First-principles data

Cs$_2$SiSb$_2$ [Ibam]
functional: r2SCAN+rVV10
cell volume per atom: 42.1 Å^3/atom

Cs4NaI3 [Pm-3m]
functional: r2SCAN meta-GGA
E$_f$: -1.26 eV per atom

K2PdH5 [P4/mmm]
functional: r2SCAN+rVV10
plasma frequency along the direction where it is highest: 5.18 eV
maximum-to-median ratio of the three principal plasma frequencies: 5.1

cubic potassium silicofluoride
functional: r2SCAN meta-GGA
E$_f$: -3.42 eV per atom
measured: formation enthalpy = -3.404 eV/atom (298.15 K, National Bureau of Standards evaluated thermochemical data)

TiRb$_2$NF$_3$ [Imm2]
functional: DD-r2SCANH with spin-orbit coupling
difference between the lowest direct and fundamental band gaps (E$_{dir}$ − E$_g$) in DD-r2SCANH: 0.10 eV

AuCs$_3$Te$_2$ [R-3c]
functional: r2SCAN meta-GGA
crystal density: 4.47 g cm⁻³
energy relative to competing phases: -24 meV/atom
cohesion energy: 2.73 eV per atom

lutetium trichloride [R-3]
functional: a calculation of effective masses (r2SCAN on HSE06+D3's structure, without spin-orbit coupling)
mean hole effective mass m$_h$*: 1.60 m₀
m*$_{DOS}$,e: 5.79 m₀
m*$_e$ along the lightest axis: 1.34 m₀
effective electron mass m$_n$* in the direction of largest mass: 7.49 m₀
energy separation to the next conduction band at the CBM: 0.42 eV
m*$_{DOS}$,h: 2.26 m₀

AcTlSe$_2$ [R-3m]
functional: HSE06 hybrid DFT
computed VBM–CBM gap: 2.46 eV